First-principles data

the hafnium zirconium sulfide HfZr2S6 (P-3m1, no. 164) (at 2 GPa) was studied in PET-OMat-S (machine-learned potential), where its mean atomic volume equals 18.8 A^3/atom.
the scandium tantalum indium arsenide ScTaInAs (Pmmn, no. 59) was studied in PBEsol, where its mean atomic volume equals 20.3 A^3/atom.
Within PBEsol, the titanium chromium nitride TiCrN2 (P4/mmm, no. 123) (+2.4% biaxial strain in the (110) plane) is found to have a unit-cell edge length a of 2.961 Å, a lattice parameter c of 4.232 Å, a volumetric mass density of 5.724 g cm⁻³, an average nearest-neighbor distance of 2.059 Å, a minimum distance from N to its nearest neighbors of 2.059 Å and a longest N bond length in the first coordination shell of 2.129 Å.
wittichenite Cu3BiS3 (-1.2% biaxial strain in the (100) plane) was studied in PBE, where its mean atomic volume equals 19.5 A^3/atom. Experimentally, unstrained Cu3BiS3 (P212121) has a volume of 19.26 Å³/atom (diffraction).
Within PET-OMat-S (machine-learned potential), tetragonal BaTiO3 (+2% biaxial strain in the (001) plane, other dimensions held) (remark: without LO-TO splitting) is found to have a maximum zone-center phonon frequency (no LO-TO splitting) of 587 cm-1. Measurements on unstrained BaTiO3 (P4mm) find a highest zone-centre phonon of 515 cm⁻¹ (single crystal, Raman).
the cadmium hafnium oxide CdHfO3 (R3c, no. 161) was studied in PBEsol, where its mean atomic volume equals 12.6 A^3/atom.
Within r2SCAN, ordered Ga0.125Al0.875P (Pm, no. 6) (-2% uniaxial strain along [010]) is found to have a lowest ω_opt(Γ) (< 0 if imaginary) of 98.29 cm-1, an average ε_∞ of 7.618 and an isotropically averaged refractive index n(λ → ∞) of 2.760.
Within PBE, cubic CaF2 (+0.75% uniaxial strain along [110]) is found to have a mean atomic volume of 14.1 A^3/atom. Experiment gives unstrained CaF2 (Fm-3m) a volume of 13.50 Å³/atom (100 K, diffraction).